At the PBEsol level, Cd4MgSe5 in I-4m2 (remark: doubtful) shows a mean electronic relative permittivity of 7.101 and a long-wavelength refractive index (mean over directions) of 2.665.
At the DD-RSH-CAM level, hexagonal GaP (-0.8% uniaxial strain parallel to [11-20]) shows a calculated band gap of 2.2 eV. In experiments on GaP (P63mc), the band gap is 2.19 eV (nanostructure, film, 10 K, photoluminescence excitation).
At the PET-OMAD-S (machine-learned potential) level, Ag2MgGeS4 in I-42m shows a shear modulus (Hill average) of 17.45 GPa, a Young's modulus (Hill average) of 47.93 GPa, an elastic constant C11 of 76.40 GPa, an elastic constant C12 of 55.63 GPa, an elastic constant C13 of 55.96 GPa and an elastic constant C33 of 80.03 GPa.
At the BLYP level, Au3Ba2Ge in Pmm2 shows a density of states within about 0.2 eV of the Fermi level of 0.511 states/eV per atom.